When trigonal Se (+4.5% (0001) biaxial strain) is calculated with r2SCAN+D3(BJ) (remark: doubtful: two programs disagree under rev-vdW-DF2), the a is 4.511 angstrom. In the lab, unstrained Se (hexagonal, P3121) shows a = 4.36 Å (298 K).
When MgLa2GeO6 (space group No. 148) (15 GPa) is calculated with PBE0, the cell volume per atom is 10.8 A^3/atom.
We ran MS-PBEl on TaSnSe2 (space group P-6m2) and found that its cell volume per atom is 23.6 A^3/atom.
When famatinite Cu3SbS4 (space group I-42m) (+1.6% biaxial strain in the (100) plane) is calculated with r2SCAN+SOC, the cell volume per atom is 19.6 A^3/atom. As measured, unstrained Cu3SbS4 (I-42m) has a volume of 19.49 Å³/atom (diffraction).
We ran WC on alpha-SnS (space group No. 62) (+1.5% (001) biaxial strain) and found that its theoretical band gap Eg is 0.98 eV. In experiments on unstrained SnS (orthorhombic, Pnma), the band gap is 1.08 eV.
We ran GAM on AgAuCdGeTe4 (space group No. 82) and found that its theoretical band gap Eg is 0.00 eV.
When TiS2Br2 (space group No. 12) is calculated with PET-OMat-S+D3(BJ) (machine-learned potential), the bulk modulus K is 24 GPa.
We ran MS0 on Cu2AlS3 (space group No. 8) and found that its electronic density of states near the Fermi level (within about 0.4 eV) is 0.539 states/eV per atom.
When C54 TiSi2 is calculated with MACE-MPA-0 (machine-learned potential), the cell volume per atom is 14.0 A^3/atom. Experiment gives TiSi2 (Fddd) a volume of 14.14 Å³/atom (diffraction).
We ran HISS+SOC on Ti3TaIn2 (space group No. 123) (10 GPa) and found that its electronic density of states near the Fermi level (within about 0.2 eV) is 0.337 states/eV per atom.
We ran DFT-PBEsol on SrPd2SnP (space group No. 107) and found that its electronic density of states near the Fermi level (within about 0.2 eV) is 0.448 states/eV per atom.
When CaGa2S2Te2 (space group No. 5) is calculated with AK13, the average electron effective mass is 0.85 m_e.